First-principles data

[PBEsol] CSi7 (#115): volume = 17.3 Å³ per atom
[r²SCAN] ordered Ga0.5Al0.5N (#123): volume = 8.8 Å³ per atom
[r²SCAN] rock-salt HfN (Fm-3m): volume = 11.6 Å³ per atom; vs experiment: volume = 11.53 Å³/atom (diffraction)
[PET-OMAD-S (machine-learned potential)] vacancy-ordered double perovskite Rb2PtCl6 (#225): volume = 27.1 Å³ per atom; vs experiment: volume = 26.82 Å³/atom (diffraction)
[PBEsol] zinc-blende ZnS (#216): bulk modulus = 79 GPa; vs experiment: bulk modulus = 76 GPa (zincblende)
[LDA] ScPd2Al (Fm-3m), on the lattice of ScPd2Sn (remark: without LO-TO splitting): maximum zone-center phonon frequency (no LO-TO splitting) = 234 cm⁻¹
[Stillinger-Weber (force field)] HgZn2Se2Te (P3m1): elastic tensor component C44 = 18.48 GPa, ν (Hill average) = 0.332, isotropic aggregate V_P = 3.773 km/s, transverse sound velocity v_t of the polycrystalline aggregate = 1.893 km/s, θ_D^el = 212.7 K
[LAK] rock-salt KBr: volume = 35.2 Å³ per atom; vs experiment: volume = 35.94 Å³/atom (diffraction)
[PBEsol] LiGaSb (#194): lowest zone-centre optic mode frequency (negative when imaginary) = 42.61 cm⁻¹
[PBEsol] hexagonal TiB2, -1.5% biaxial strain parallel to (0001): volume = 8.2 Å³ per atom; vs experiment: unstrained TiB2 (P6/mmm): volume = 8.59 Å³/atom (diffraction)
[PW91] Y2C (#166), at 1.5 GPa: volume = 22.4 Å³ per atom; vs experiment: Y2C (R-3m) at ambient pressure: volume = 22.71 Å³/atom (diffraction)
[r²SCAN] antifluorite Mg2Si, under uniaxial strain of +2.4% in the [111] direction, other dimensions fixed: average nearest-neighbor distance = 2.749 Å, shortest Mg–neighbor distance in the first coordination shell = 2.749 Å, maximum first-shell bond length around magnesium = 2.802 Å